Computed values

Crystal	Symmetry	Case	experiment	Theory	Result
Al6MoZr(112) surface	P4/mmm	sites: 1	-	RPA, on RPBE's structures	hydrogen adsorption energy in the random phase approximation -0.62 eV
LaSbO4	P21/c	-	-	r2SCAN+rVV10	B_0 153 GPa
CdMgGe2As4	I-4	-	-	HSEsol	ΔH_f -0.24 eV/atom
tetragonal SiS2	I-42d	Cr on the Si site (Cr_{Si})	-	r2SCAN, against HSE06's band edges	donor ionisation energy (E_C − E_D) 3.41 eV; energy depth of the deepest Cr-related level 2.09 eV; acceptor charge transition level referenced to the VBM 2.12 eV
ordered CaGa0.5Al0.5	Cmcm	-	-	r2SCAN meta-GGA	density 3.00 g cm⁻³; signed distance to the hull of all other phases (positive above) 20 meV per atom; cohesive energy per atom 3.06 eV/atom; total DOS at the Fermi energy 0.52 per eV per atom
YGe3	Cmcm	-	-	r2SCAN+rVV10	atomic volume 20.4 Å³/atom
Na12Co4C4O28P3S	Cm	-	-	r2SCAN+U	B_0 63 GPa
Li2W2O7	P-1	-	optical gap = 4.03 eV (powder, absorption onset in UV-Vis diffuse reflectance)	HSE06 hybrid DFT	calculated lowest direct bandgap 5.20 eV
CuCsO(110) surface	Cmcm	-	-	HSE06, as a correction to r2SCAN	electron affinity χ calculated with HSE06 0.06 eV; HSE06 ionization potential of the most stable surface 2.31 eV
Ni4CaSi	Cmmm	-	-	r2SCAN meta-GGA	atomic volume 13.4 Å³/atom
Mn9Co8ZnAl18	C2/m	-	-	r2SCAN meta-GGA	ΔH_f -0.37 eV/atom
Ir5Sc2GeB2	P4/mbm	-	-	r2SCAN meta-GGA	density 14.20 g cm⁻³; signed distance to the hull of all other phases (positive above) -14 meV per atom; cohesive energy per atom 6.84 eV/atom; total DOS at the Fermi energy 0.24 per eV per atom